First-principles data

crystal  space group  system  method  remark  result  experimental value
MgZn3HfO6  R3m  -  GGA-PBE  doubtful  unit-cell edge length c 40.93 Å  -
LaY2ScO6  R3  ε_[11-20] = -2%, uniaxial  GGA-PBE  -  unit-cell edge length c 14.90 Å; density 5.281 g/cc; mean nearest-neighbor separation 2.181 Å; d_min(O–first shell) 2.090 Å; maximum distance from O to its first-shell neighbors 2.625 Å; average lateral strain 0.745 %  -
Al2NP  R3m  ε_[11-20] = +1%, uniaxial  PBE+D3(BJ)  -  unit-cell edge length c 17.34 Å; density 2.754 g/cc; mean nearest-neighbor separation 2.022 Å; d_min(Al–first shell) 1.899 Å; maximum distance from Al to its first-shell neighbors 2.064 Å; average lateral strain -0.268 %  -
tetragonal PbTiO3  P4mm  +2% biaxial strain in the (110) plane  GGA-PBEsol  doubtful  unit-cell edge length c 4.344 Å  unstrained PbTiO3 (tetragonal perovskite, P4mm): a = 3.903, c = 4.154 Å (293 K)
ordered ScVGe0.5Si0.5  P4mm  ε_[100] = +1%, uniaxial  GGA-PBE  -  unit-cell edge length c 7.205 Å; density 4.788 g/cc; mean nearest-neighbor separation 2.630 Å; d_min(Ge–first shell) 2.610 Å; maximum distance from Ge to its first-shell neighbors 2.915 Å; average lateral strain -0.570 %  -
ordered Cd0.5Zn0.5S  P-4m2  ε_[100] = -3%, uniaxial  GGA-PBE  -  unit-cell edge length c 5.855 Å; density 4.424 g/cc; mean nearest-neighbor separation 2.411 Å; d_min(Zn–first shell) 2.361 Å; maximum distance from Zn to its first-shell neighbors 2.377 Å; average lateral strain 0.923 %  -
ordered MgSn0.5Ge0.5O3  R3  ε_biax = -1% in the (11-20) plane  GGA-PBE  -  unit-cell edge length c 13.67 Å; density 5.286 g/cc; mean nearest-neighbor separation 1.966 Å; d_min(O–first shell) 1.890 Å; maximum distance from O to its first-shell neighbors 2.180 Å; lattice strain Δd/d_0 of the (11-20) planes 0.702 %  -
W3ReSe8  P-6m2  +0.8% uniaxial strain along [11-20]  PBE+D3(BJ)  -  unit-cell edge length c 25.42 Å; density 9.564 g/cc; mean nearest-neighbor separation 2.529 Å; d_min(Se–first shell) 2.519 Å; maximum distance from Se to its first-shell neighbors 2.538 Å; average lateral strain -0.142 %  -
Ta3NbC4  I4/mmm  -1.5% uniaxial strain along [100]  GGA-PBEsol  -  unit-cell edge length c 8.914 Å; density 13.10 g/cc; mean nearest-neighbor separation 2.187 Å; d_min(Nb–first shell) 2.187 Å; maximum distance from Nb to its first-shell neighbors 2.240 Å; average lateral strain 0.186 %  -
tetragonal potassium metaniobate  -  ε_[100] = +0.8%, uniaxial  GGA-PBEsol  -  unit-cell edge length c 4.046 Å; density 4.653 g/cc; mean nearest-neighbor separation 2.101 Å; d_min(K–first shell) 2.777 Å; maximum distance from K to its first-shell neighbors 2.912 Å; average lateral strain -0.226 %  unstrained KNbO3 (distorted perovskite, Amm2): density = 4.62 g/cm³; unstrained KNbO3 (tetragonal, P4mm): a = 3.997, c = 4.064 Å (phase above 224 C)
CuMnSb  I-4m2  ε_[100] = -1.5%, uniaxial  GGA-PBEsol  -  unit-cell edge length c 5.990 Å; density 7.502 g/cc; mean nearest-neighbor separation 2.579 Å; d_min(Cu–first shell) 2.579 Å; maximum distance from Cu to its first-shell neighbors 2.591 Å; average lateral strain 0.497 %  -
Cu2ZnSnSe4  I-42m  -0.8% uniaxial strain along [100]  r²SCAN  -  unit-cell edge length c 11.45 Å; density 5.641 g/cc; mean nearest-neighbor separation 2.437 Å; d_min(Se–first shell) 2.407 Å; maximum distance from Se to its first-shell neighbors 2.584 Å; average lateral strain 0.313 %  unstrained Cu2ZnSnSe4 (stannite, I-42m): density = 5.675 g/cm³ (300 K, X-ray); unstrained Cu2ZnSnSe4 (I-42m): a = 5.688, c = 11.338 Å (diffraction)
PtSO  R3m  -  PBE+D3(BJ)  doubtful  unit-cell edge length c 15.61 Å  -
ZrTi2N3  P-3m1  ε_biax = +1.5% in the (10-10) plane  GGA-PBEsol  -  unit-cell edge length c 7.603 Å; density 6.126 g/cc; mean nearest-neighbor separation 2.145 Å; d_min(N–first shell) 2.124 Å; maximum distance from N to its first-shell neighbors 2.261 Å; lattice strain Δd/d_0 of the (10-10) planes -0.999 %  -
alpha-tin(II) oxide  P4/nmm  ε_biax = +1.6% in the (100) plane  PBE+D3(BJ)  -  unit-cell edge length c 4.824 Å; density 6.300 g/cc; mean nearest-neighbor separation 2.234 Å; d_min(O–first shell) 2.234 Å; maximum distance from O to its first-shell neighbors 2.256 Å; lattice strain Δd/d_0 of the (100) planes -1.643 %  unstrained SnO (tetragonal, P4/nmm): a = 3.8, c = 4.84 Å, density = 6.446 g/cm³
Al3P2As  P3m1  ε_biax = +1.5% in the (10-10) plane  GGA-PBEsol  -  unit-cell edge length c 9.741 Å; density 2.782 g/cc; mean nearest-neighbor separation 2.398 Å; d_min(P–first shell) 2.391 Å; maximum distance from P to its first-shell neighbors 2.405 Å; lattice strain Δd/d_0 of the (10-10) planes -1.021 %  -
LiAg3Cl2Br2  P4mm  ε_[100] = +1%, uniaxial  GGA-PBE  -  unit-cell edge length c 11.31 Å; density 5.069 g/cc; mean nearest-neighbor separation 2.693 Å; d_min(Cl–first shell) 2.454 Å; maximum distance from Cl to its first-shell neighbors 2.854 Å; average lateral strain -0.417 %  -
CeCu2SiGe  I4mm  +1.6% biaxial strain in the (100) plane  GGA-PBEsol  -  unit-cell edge length c 9.996 Å; density 7.343 g/cc; mean nearest-neighbor separation 2.532 Å; d_min(Cu–first shell) 2.358 Å; maximum distance from Cu to its first-shell neighbors 2.462 Å; lattice strain Δd/d_0 of the (100) planes -1.014 %  -
Pt2Ag2AlAs  P4mm  ε_biax = +0.5% in the (100) plane  GGA-PBEsol  -  unit-cell edge length c 6.407 Å; density 11.60 g/cc; mean nearest-neighbor separation 2.552 Å; d_min(Pt–first shell) 2.527 Å; maximum distance from Pt to its first-shell neighbors 3.055 Å; lattice strain Δd/d_0 of the (100) planes -0.763 %  -
YCu4Al8  I4/mmm  ε_biax = -1% in the (100) plane  GGA-PBE  -  unit-cell edge length c 5.092 Å; density 4.714 g/cc; mean nearest-neighbor separation 2.620 Å; d_min(Y–first shell) 3.039 Å; maximum distance from Y to its first-shell neighbors 3.360 Å  unstrained YCu4Al8 (Mn12Th type, I4/mmm): a = 8.748, c = 5.146 Å
Ag2Li4BiSb  P4/nmm  ε_[100] = -0.5%, uniaxial  GGA-PBEsol  -  unit-cell edge length c 15.15 Å; density 6.735 g/cc; mean nearest-neighbor separation 2.858 Å; d_min(Bi–first shell) 2.902 Å; maximum distance from Bi to its first-shell neighbors 3.057 Å; average lateral strain 0.165 %  -
WMoAgAl5  P4/mmm  ε_biax = +3.6% in the (100) plane  r²SCAN  -  unit-cell edge length c 8.560 Å; density 6.832 g/cc; mean nearest-neighbor separation 2.727 Å; d_min(Mo–first shell) 2.727 Å; maximum distance from Mo to its first-shell neighbors 2.986 Å; lattice strain Δd/d_0 of the (100) planes -3.372 %  -
germanium(II) sulfide  R3m  -  GGA-PBE  doubtful  unit-cell edge length c 10.02 Å  -
CuHFCl  R3m  ε_biax = +1% in the (0001) plane  PBE+D3(BJ)  doubtful  unit-cell edge length c 16.20 Å  -